1. IrLuSi3 (I4mm, tetragonal): GGA-PBEsol lowest zone-center optical phonon frequency (negative if imaginary) 81.33 cm^-1
2. ordered Ta0.25Nb0.75VAl (Pmm2, orthorhombic), (001) biaxial strain, ε = -0.5%: r2SCAN+SOC density of electronic states g(E) within roughly 0.4 eV on either side of the Fermi level 0.798 states/eV per atom, elastic strain energy 0.836 meV per atom, average of the two in-plane principal stresses (tension taken as positive) -1.609 GPa
3. Sn3SSe3Te2 (P3m1, trigonal): r2SCAN+D3(BJ) (remark: without LO-TO splitting) ω_max(Γ) 294 cm^-1
4. Cd2Zn4SeS5 (P1), +3% uniaxial strain along [001], other dimensions held: DD-RSH-CAM computed direct band gap 3.057 eV
5. ZrPt2Ni (P4/mmm): optPBE-vdW computed electronic band gap 0.00 eV
6. ordered In0.75Ga0.25Se0.75S0.25 (Cm, monoclinic), uniaxially strained by +1.5% along [001]: r2SCAN+D3(BJ) mean atomic volume 27.7 A^3/atom
7. L12 Ni3Mn (Pm-3m, cubic), (001) biaxial strain, ε = +1.6%: MEAM (force field) lowest zone-center optical phonon frequency (negative if imaginary) 196.7 cm^-1
8. Hf3Si4C7 (R3m, rhombohedral): MACE-MPA-0 (machine-learned potential) lowest zone-center optical phonon frequency (negative if imaginary) -30.11 cm^-1
9. AsSI (P21/m, monoclinic), fixed AsSBr cell: rVV10 (remark: without LO-TO splitting) ω_max(Γ) 302 cm^-1
10. LiCu3TiTe4 (P-43m), +4.5% biaxial strain in the (111) plane: r²SCAN unit-cell edge length a 6.193 Å, density 5.308 g/cm³, average distance from each atom to its closest neighbor 2.628 Å, minimum first-shell distance around Cu 2.615 Å, longest Cu–X distance (X = first-shell neighbor) 2.705 Å, out-of-plane strain ε⊥ for the (111) orientation -3.989 % [measured: unstrained LiCu3TiTe4 (P-43m): a = 5.983 Å (single crystal, 293 K, single-crystal X-ray diffraction)]
11. ordered Mg0.4Hg0.2Zn0.4Se (R3m, rhombohedral): HSE computed direct band gap 1.482 eV
12. B3NP2 (Imm2, orthorhombic), uniaxially strained by +2.4% along [001]: mBJ computed electronic band gap 1.56 eV